Calculated properties

1. BaSnO₃ (space group Imma), relaxed from Imma: rigid-ion Morse (force field) V/N 14.0 A^3/atom [experimental value: BaSnO3 (Pm-3m): volume = 13.87 Å³/atom (diffraction)]
2. MoPtNi (space group Imm2): MACE-MPA-0 (machine-learned potential) (remark: without LO-TO splitting) highest optical phonon frequency at Γ 193 cm-1
3. BaPbTi₂O₆ (space group Pmm2): MACE-MPA-0 (machine-learned potential) (remark: doubtful: it relaxed to a cell whose proportions differ from the given one's by over 8%) V/N 13.9 A^3/atom
4. ZrTi (space group Pm-3m), at 10 GPa: DFT (PBE) V/N 18.3 A^3/atom
5. La₂RuAlO₆ (space group P4/mmm), at a pressure of 9 GPa: PET-OMat-S (machine-learned potential) V/N 11.3 A^3/atom
6. Ta₃VO₁₀ (space group Amm2): DFT (PBE) V/N 16.4 A^3/atom
7. zinc-blende InSb (space group F4̄3m): r2SCAN+rVV10 V/N 34.8 A^3/atom [experimental value: volume = 33.98 Å³/atom (diffraction)]
8. hcp Ti, at a pressure of 16 GPa: DFT (PBE) V/N 15.5 A^3/atom [experimental value: Ti (P63/mmc) at ambient pressure: volume = 17.66 Å³/atom (diffraction)]